Simulation summary

## Li₅TiP₃ (C2/c)
PBE results
atomic volume: 16.6 Å³/atom

## SnGePb4 (P3m1)
PET-MAD-S 1.6 (machine-learned potential) results
single-crystal elastic constant C44: 12.56 GPa
polycrystalline Poisson's ratio ν (Hill average): 0.329
longitudinal wave velocity of the polycrystalline aggregate: 2.740 km s⁻¹
speed of sound (shear waves, polycrystal): 1.383 km s⁻¹
Debye characteristic temperature from elastic data: 138.2 K

## SnGeSi2O8 (P2/m), +2% uniaxial strain along [010]
HSE06@PBE results
calculated direct band gap: 3.867 eV

## rhombohedral potassium niobium oxide
PBEsol results
atomic volume: 12.8 Å³/atom
expt.: KNbO3 (P4mm): volume = 12.98 Å³/atom (diffraction)

## MoReSe4 (P-6m2)
rVV10 results
atomic volume: 21.3 Å³/atom

## ZrSn₂S₃Se₃ (P3m1)
revPBE results
calculated direct band gap: 1.173 eV

## BaSrHf₂O₆ (P4/mmm)
PBE results
atomic volume: 14.5 Å³/atom

## Ba₄Hf₂ZrTiO₁₂ (I4mm), -1% uniaxial strain along [100]
PBE results
elastic strain energy: 1.229 meV/atom
uniaxial tensile stress (negative in compression): -2.607 GPa

## CoPtSSe (P6̄m2), on the lattice of CoNiSSe
PBE results
calculated energy band gap: 0.00 eV

## Ag₅Pd₃ (I4/mmm)
EAM (force field) results
atomic volume: 16.0 Å³/atom

## Nb₄AlC₃ MAX phase, -0.75% uniaxial strain along [1-100]
PET-OMat-S (machine-learned potential) results
elastic strain energy: 0.749 meV/atom
uniaxial tensile stress (negative in compression): -2.433 GPa

## cadmoselite (cadmium selenide), +3% uniaxial strain along [11-20]
MS2 results
calculated energy band gap: 1.00 eV
expt.: unstrained CdSe (P63mc): band gap = 1.7 eV (300 K)

## CdHgBr2I2 (P-4m2)
PET-OMAD-S+D3(BJ) (machine-learned potential) results
bulk modulus: 20 GPa

## PdNi3 (Pmmm)
TPSS results
near-Fermi-level density of states (DOS, window half-width ≈ 0.2 eV): 1.476 states/eV per atom
⟨vF⟩: 2.391 10⁵ m/s
near-EF spin polarization: -78.26 %
maximum atom-resolved spin moment: 0.717 Bohr magnetons

## CuPt-ordered Ga₀.₅Al₀.₅As, -1.5% uniaxial strain along [0001]
HSE06@PBE results
calculated direct band gap: 1.436 eV

## GaPO4 (I-4)
PBEsol results
atomic volume: 15.1 Å³/atom
expt.: GaPO4 (P3121): volume = 12.74 Å³/atom (293 K, diffraction)

## vanadium dioxide(B), +2% biaxial strain in the (100) plane
PBE results
calculated energy band gap: 0.00 eV
expt.: VO2 (C2/m): band gap = 0.6 eV (give or take 0.1, in a phase that strain holds, at an unstated temperature, by infrared spectroscopy and ellipsometry, on a twinned crystal)

## Ca₆SnO₈ (Fm3̄m)
PBE results
calculated direct band gap: 3.191 eV

## PbSiSe₃ (R3m)
rev-vdW-DF2 results
ΔEf: -0.25 eV/atom

## PtNi₃Si₄ (R3)
PBE results
remark: doubtful: it includes the strain energy of another functional's geometry
ΔEf: -0.34 eV/atom

## ordered GaSe₀.₇₅S₀.₂₅ (P3m1), -1.5% biaxial strain in the (0001) plane
r2SCAN+D3(BJ) results
a: 3.655 Å
length of lattice vector c: 32.07 Å
theoretical density: 4.905 g/cc
average nearest-neighbor distance: 2.408 Å
distance from selenium to the closest atom in its first coordination shell: 2.428 Å
maximum first-shell Se–neighbour separation r_max: 2.429 Å

## ScInSe₂Te (R3m)
PBE+D3(BJ) results
theoretical density: 5.632 g/cc
average nearest-neighbor distance: 2.751 Å
a: 4.000 Å
length of lattice vector c: 28.43 Å
mean bond length between the In site and its 6 nearest neighbours: 2.902 Å

## PbCaFeNbO₆ (F4̄3m)
CHGNet 0.3.0 (machine-learned potential) results
remark: not the ground state
lowest Γ-point phonon frequency excluding acoustic modes (imaginary reported as negative): -203.9 cm⁻¹

## GeSi₂C₂ (R3m)
PBEsol results
ΔEf: 0.22 eV/atom

## Hf₃W₃Ti₂C₄ (P3m1)
PBEsol results
atomic volume: 13.7 Å³/atom

## HfZrGe₂O₈ (I4̄m2), -4.5% biaxial strain in the (001) plane, other dimensions held
r2SCAN+rVV10 results
calculated energy band gap: 5.36 eV

## RuCoSi₄ (R3̄m), at 5 GPa
PBEsol results
a: 3.705 Å
length of lattice vector c: 20.09 Å
theoretical density: 5.679 g/cc
average nearest-neighbor distance: 2.283 Å
distance from cobalt to the closest atom in its first coordination shell: 2.233 Å
maximum first-shell Co–neighbour separation r_max: 2.295 Å

## PbVCrO4 (Pnma)
PBE+U results
net magnetic moment μ: 0.71 μ_B/atom

## Ag3GaO3 (R32)
PBEsol results
calculated energy band gap: 0.00 eV

## ordered AlP₀.₈As₀.₂ (R3m)
PBEsol results
hole eff. mass (directional harmonic avg.): 0.360 mₑ

## AuAg₃In (R3m)
r2SCAN results
a: 3.023 Å
length of lattice vector c: 35.31 Å
theoretical density: 11.33 g/cc
average nearest-neighbor distance: 2.900 Å
distance from silver to the closest atom in its first coordination shell: 2.868 Å
maximum first-shell Ag–neighbour separation r_max: 3.023 Å

## CdZn3Se4 (P-43m)
PBEsol results
calculated direct band gap: 0.968 eV
expt.: CdZn3Se4 (alloy, F-43m): band gap = 2.46 eV (film, 15 K, photoluminescence)